First-principles data

When monoclinic CsIn5S8 (No. 12) is calculated with r2SCAN+rVV10, the volume per atom is 24 Å³ per atom.

We ran isotropic Eliashberg theory in r2SCAN on tetragonal Sc2TiN3 (No. 139) and found that its T_c (isotropic Migdal–Eliashberg) is 1.3 K.

We ran DFT-r2SCAN on orthorhombic Tb(CN2)F (No. 63) and found that its ρ_calc is 6.13 g/cm^3 and its formation energy ΔE_cp relative to the most competing phases is 16 meV atom⁻¹.

We ran DFT-HSE06 on tetragonal CuCd2GaS4 (No. 121) and found that its calculated E_g^dir is 1.91 eV, its ρ_calc is 4.57 g/cm^3 and its formation energy ΔE_cp relative to the most competing phases is 23 meV atom⁻¹.

When Sn4Se3S (Pmn21) is calculated with DFT-HSE06, the calculated E_g^dir is 0.59 eV. In experiments on Sn4Se3S (alloy, Pnma), the band gap is 0.94 eV (300 K).

When orthorhombic Cs3OsO4 (No. 62) is calculated with DFT-r2SCAN, the volume per atom is 23 Å³ per atom.

When C14 Laves phase ThMn2 (No. 194) is calculated with r2SCAN+DMFT at 600 K with a fixed double counting, paramagnetic, with an assumed rate for phonons, the DMFT-calculated specific electrical resistance at 600 K is 126 μΩ-cm and the paramagnetic DMFT Seebeck coefficient at 600 K is 7 uV/K.

When BaNb2O6 (Pmma) is calculated with DFT-HSE06, the ion-clamped dielectric constant is 4.81, the lowest optical phonon frequency ω_opt(Γ) is -234 1/cm and the ω_max(Γ) with LO–TO splitting is 910 1/cm.

We ran r2SCAN+rVV10 on monoclinic SiTe2 (No. 15) and found that its lattice thermal conductivity along the most conductive direction at room temperature (BTE, r2SCAN) is 1.32 W/mK.

When hemimorphite (Zn4Si2O7(OH)2·H2O) is calculated with DD-r2SCANH with spin-orbit coupling, the calculated band gap E_g is 7.5 eV.

When cubic La3SCl3 (No. 221) is calculated with r2SCAN, from the optical spectrum, the Drude plasma frequency is 4.85 eV.

When chalcopyrite-type ZnGeP2 is calculated with r2SCAN+rVV10, the ρ_calc is 4.21 g/cm^3, the formation energy ΔE_cp relative to the most competing phases is -44 meV atom⁻¹ and the cohesive energy per atom is 3.49 eV per atom. In the lab, ZnGeP2 (I-42d) shows a density of 4.17 g/cm³ (chalcopyrite).

We ran DFT-r2SCAN on orthorhombic DyNi2Ga (No. 33) and found that its volume per atom is 16 Å³ per atom.

We ran DD-r2SCANH with spin-orbit coupling on monoclinic K3Cd2SbO6 (No. 12) and found that its calculated band gap E_g is 4.7 eV.

We ran DFT-r2SCAN on the (11-21) surface of LaPd2Al3 (P6/mmm) and found that its surface energy σ is 1.4 J/m^2.

When monoclinic Sr4Ti5Si4O22 (No. 12) is calculated with DFT-r2SCAN, the shear modulus is 64 GPa and the Young modulus is 168 GPa.

When tetragonal CoBe8 (No. 139) is calculated with DFT-r2SCAN, the ρ_calc is 2.99 g/cm^3, the formation energy ΔE_cp relative to the most competing phases is 25 meV atom⁻¹, the cohesive energy per atom is 3.98 eV per atom and the density of states at the Fermi level is 0.15 per eV per atom.

We ran r2SCAN+rVV10 on monoclinic Mg2Si3O8 (No. 12) and found that its B_0 is 198 GPa.

We ran PBEsol+DMFT at 600 K with no U on the anions and a fixed double counting on triclinic Fe9O10 (No. 2) (double counting: fixed, bands: pbesol, kelvin: 600, wavelength: 633) (remark: as a metal, which may be false) and found that its paramagnetic gap from the DMFT optics calculation is 0.0 eV, its DMFT-calculated reflectivity R at λ = 633 nm is 25 %, its DMFT-calculated linear absorption coefficient for 633 nm light is 23.3 per μm, its DMFT optical spectral weight below 0.5 eV relative to band theory is 13 %, its α_sol (flat metal surface, DMFT) is 72 % and its visible light transmittance of a 10 nm metal film (DMFT) is 60 %.

We ran r2SCAN+U+rVV10 on cubic Ni2GeO4(210) (No. 227) and found that its surface energy σ is 2.1 J/m^2.

When monoclinic EuB2S4 (No. 14) is calculated with DFT-r2SCAN, the volume per atom is 19 Å³ per atom. When it is measured, the volume is 18.42 Å³/atom (diffraction).

When cubic Fe6Ga2B (No. 225) is calculated with DFT-r2SCAN, the shear modulus is 30 GPa and the Young modulus is 83 GPa.

We ran DFT-r2SCAN on monoclinic BaAl4O7 (No. 15) and found that its shear modulus is 51 GPa and its Young modulus is 131 GPa.

We ran DFT-r2SCAN on tetragonal Zr3Ir(001) (No. 121) and found that its surface energy σ is 1.8 J/m^2.